Calculated properties

Crystal & Space group & Case & Method & Computed band gap [eV] & expt. \\
\hline
wurtzite beryllium telluride & No. 186 & -2.25% biaxial strain parallel to (0001), zero out-of-plane strain & vdW-DF-C09 & 2.78 & unstrained BeTe (F-43m): band gap 2.8 eV \\
MgTaNbO$_{6}$ & No. 113 & [001] axis strained uniaxially by -1.6% & HSE06@PBE & 4.36 & - \\
TaNb$_{2}$N$_{3}$ & No. 187 & (0001) biaxial strain, ε = -1.5% & r2SCAN meta-GGA & 0.00 & - \\
Ag5CuSn2 & Pmm2 & -1% biaxial strain in the (010) plane & vdW-DF-cx & 0.00 & - \\
BaGaBO$_{3}$F$_{2}$ & No. 190 & - & PBEsol0 & 7.85 & - \\
ordered Ta$_{0.75}$Nb$_{0.25}$NO & No. 8 & (001) biaxial strain, ε = +2% & HSE06@PBE & 3.33 & - \\
AsI$_{3}$ (arsenic triiodide) & No. 148 & pressurized to 1 GPa & PBE0 & 3.25 & AsI3 (R-3) at ambient pressure: band gap 2.08 eV (293 K, indirect, optical absorption) \\
InAlSe$_{3}$ & No. 194 & - & PBE+D3(BJ) & 0.00 & - \\
Zr3Si3N8 & C2 & at 8 GPa & r2SCAN meta-GGA & 1.88 & - \\
MgBeO$_{2}$ & No. 156 & [1$\bar{1}$00] axis strained uniaxially by +1.5% & GW (G0W0 from PBE) & 6.95 & - \\
PbAl$_{2}$ZrO$_{6}$ & No. 44 & - & DFT-LDA & 2.26 & - \\
ordered In$_{2}$Si$_{0.5}$Ge$_{1.5}$O$_{7}$ & No. 166 & - & r2SCAN meta-GGA & 1.73 & - \\
ordered HfSn$_{0.5}$Ge$_{0.5}$O$_{4}$ & No. 71 & (100) biaxial strain, ε = +1% & PBE0 & 4.44 & - \\
Zr$_{5}$NbN$_{6}$ & No. 164 & - & DFT (PBE) & 0.00 & - \\
PbBi & Fm-3m & - & DFT (PBEsol) & 0.00 & - \\
C40 tantalum digermanide & - & +1% strain along the [0001] axis, no transverse cell relaxation & DFT (PBEsol) & 0.00 & unstrained TaGe2 (C40, P6222): band gap 0 eV (a metal, no gap) \\
Ge$_{2}$Sb$_{2}$Te$_{5}$ (GST) & No. 8 & (001) biaxial strain, ε = +1% & HSE06 hybrid DFT & 0.00 & unstrained Ge2Sb2Te5 (hexagonal, P-3m1): optical gap 0.5 eV \\
3C-SiC & F-43m & +0.5% biaxial strain in the (001) plane & GW (G0W0 from PBE) & 2.13 & unstrained SiC (β (cubic, diamond-type), F-43m): band gap 2.2 eV \\
ordered In$_{0.25}$Al$_{0.75}$P$_{0.5}$Sb$_{0.5}$ & No. 160 & - & HSEsol & 1.10 & - \\
2H-molybdenum ditelluride & No. 194 & (0001) biaxial strain, ε = +3% & rev-vdW-DF2 & 0.48 & unstrained MoTe2 (P63/mmc): band gap 1.0 eV (indirect, bulk) \\
ordered W$_{0.5}$Mo$_{0.5}$S$_{2}$ & No. 187 & - & rev-vdW-DF2 & 0.88 & W0.5Mo0.5S2 (alloy, P63/mmc): band gap 1.4 eV (photoluminescence at ambient conditions) \\
α-boron & No. 166 & - & PBE0@PBE & 2.53 & B (phase not stated): band gap 1.55 eV (298 K) \\
ordered In$_{0.25}$Ga$_{0.25}$Al$_{0.5}$N & No. 156 & - & GW (G0W0 from PBEsol) & 2.33 & - \\
AgIn2 & P6/mmm & - & LAK & 0.00 & AgIn2 (C16, I4/mcm): band gap 0 eV (a metal, no gap) \\